With TPSS, we obtain for Ta2Nb4CN2 in C2 a density of states within about 0.4 eV of the Fermi level of 0.346 states/eV per atom.

With DFT-PBEsol, we obtain for a film, in (100) orientation, of In3PAsSb (~9 Å thick ({100} of the parent tetragonal lattice)) an electron affinity of 4.20 eV.

Calculations on a (100)-oriented surface of Ca2CuO2Cl2 in I4/mmm (9.5 Å thick layer) with DFT (LDA) yield a mean distance to the nearest neighbour of 2.250 Å, a distance between the film's outermost nuclei of 7.735 Å and a shortest distance between two atoms of 1.882 Å.

Calculations on Li6AgZn in R-3m with PET-OMat-S (machine-learned potential) yield a bulk modulus of 24 GPa.

With PET-OMAD-S (machine-learned potential), we obtain for B4AlSb3As2 in Imm2 a longitudinal speed of sound in a polycrystal of 5.711 km/s, a transverse speed of sound in a polycrystal of 3.342 km/s and an elastic Debye temperature of 422.6 K.

Calculations on the (110) surface of HfTiN2 in P4/mmm (4.4 Å film) with DFT-PBE yield a work function of 2.35 eV.

Calculations on the (11-20) surface of GaAlNAs in P3m1 (5.4 Å film) with PET-OMAD-S (machine-learned potential) yield a surface energy of 0.46 J/m2.

Calculations on a (100)-oriented surface of CoAuSi2 in Pmn21 (5.2 Å thick layer) with DFT-r2SCAN yield a surface energy of 1.41 J/m2.

Calculations on a (001)-oriented surface of rock-salt YSb (9.3 Å thick layer) with DFT-PBE yield a surface energy of 0.54 J/m2.

With WC, we obtain for a (010)-oriented surface of ordered RuP0.5As0.5 in Pmn21 (5.6 Å thick layer) a work function of 4.57 eV.

Calculations on FeCo2Se4 in C2/m with PET-OMat-S (machine-learned potential) yield a volume of 16.9 Å³/atom.

Calculations on a two-dimensional (2D) nanosheet of Nb2SeS3Br4 in Cm (3 ML) with r2SCAN+D3(BJ) (remark: doubtful) yield a hole mass (harmonic mean over directions) of 3.033 m_e.

Calculations on YPtSb in F-43m with DFT-PBEsol yield a computed widest gap near the Fermi level of 0.345 eV and a computed gap between filled and empty levels of 0.345 eV. Experimentally, it has a band gap of 0.16 eV (high-temperature resistivity).

With DFT (LDA), we obtain for ordered In0.25Ga0.75Sb in P-43m a density of 5.754 g/cm³, a mean distance to the nearest neighbour of 2.655 Å, a lattice constant a of 6.163 Å, a mean distance from In to its 4 nearest neighbours of 2.757 Å and a mean distance from Ga to its 4 nearest neighbours of 2.640 Å.

Calculations on ordered Mo0.5W0.5Se2 in C2/m with MACE-MPA-0+D3(BJ) (machine-learned potential) yield a volume of 20.6 Å³/atom.

Calculations on a neutral Si vacancy (site 1 of 2) in Si2GeN4 in P21/m (28-atom cell) with DFT-PBEsol (remark: doubtful: the moment doesn't fit the electron count, so bands are partly filled on this k-mesh) yield a net spin moment of the cell of 3.867 μB and a largest spin moment on one atom of 0.662 μB.

With DFT-PBEsol, we obtain for MnP-type PdSi in Pnma a density of states within about 0.2 eV of the Fermi level of 0.233 states/eV per atom.

With DFT-PBE, we obtain for a two-dimensional (2D) nanosheet of BC8 (large pair separation) (remark: doubtful) a work function of 5.47 eV.

With PW91, we obtain for a (11-20)-oriented surface of ordered Mg0.5Zn0.5O in R-3m (4.5 Å thick layer) a surface energy of 2.12 J/m2.

With DFT-PBE, we obtain for a film, in (100) orientation, of Ga2O3 (t ≈ 12 Å, outermost Ga atoms replaced with In) a computed smallest direct gap of 2.324 eV.

Calculations on NiO in R-3m with DFT-PBEsol yield a lattice constant a of 2.923 Å and a lattice constant c of 7.089 Å. As measured, it has a = 4.18 Å (NaCl type, rhombohedrally distorted).

Calculations on a neutral silver vacancy (V_Ag) in NaAg2 in Fd-3m (supercell of 24 atoms, under silver-rich conditions) with PET-OMat-S (machine-learned potential) yield a formation energy of 0.70 eV.

With DFT-PBE, we obtain for GeC2N4 in Pn-3m a highest zone-centre vibration of the computed cell of 2432 cm⁻¹.

With DFT (LDA), we obtain for a silicon atom occupying an arsenic lattice site (Si_As) in wurtzite AlAs in P63mc (on 1 of 24 sublattice sites) (remark: doubtful: it includes the strain energy of another functional's geometry) a substitution energy of 2.20 eV.

Calculations on a (110)-oriented surface of cubic InP in F-43m (6.3 Å thick layer) with PBE+D3(BJ) yield an electron affinity of 4.57 eV. In the lab, it shows an electron affinity of 4.4 eV ((110) face, derived from the photoelectric threshold).

With PBE+D3(BJ), we obtain for a (11-20)-oriented surface of RbLuOS in R3m (7.4 Å thick layer) an ionization energy of 4.25 eV.

With PBE+D3(BJ), we obtain for a two-dimensional (2D) nanosheet of Janus PtSSe in P3m1 (layer count 1) (remark: doubtful) an electron affinity of 4.79 eV.

Calculations on a two-dimensional (2D) nanosheet of VOCl in Pmmn (layer count 1) with DFT (LDA) yield a density of states within about 0.2 eV of the Fermi level of 0.907 states/eV per atom, a spin polarisation near the Fermi level of 100 % and a largest spin moment on one atom of 1.482 μB.

Calculations on a two-dimensional (2D) nanosheet of TiSnS4 in P2/m (layer count 1) with PBE+D3(BJ) (remark: doubtful: the gap is so narrow that the bands may be crossed or inverted) yield a computed band gap of 0.03 eV.

Calculations on ScAlN2 in P4/mmm with DFT-PBEsol (remark: doubtful) yield an energy of mixing from ScN and AlN in the Fm-3m structure of 176.4 meV/atom.

Calculations on a neutral germanium vacancy (V_Ge) (6-fold site) in SnGeSiN4 in Cm (28-atom supercell, elemental reference states) with DFT-PBE (remark: doubtful) yield a formation energy of 5.81 eV.

With PET-MAD-S 1.6 (machine-learned potential), we obtain for a neutral zirconium vacancy (V_Zr) in Al4Zr2C5 in R-3m (33-atom supercell, elemental reference states) a formation energy of 8.56 eV.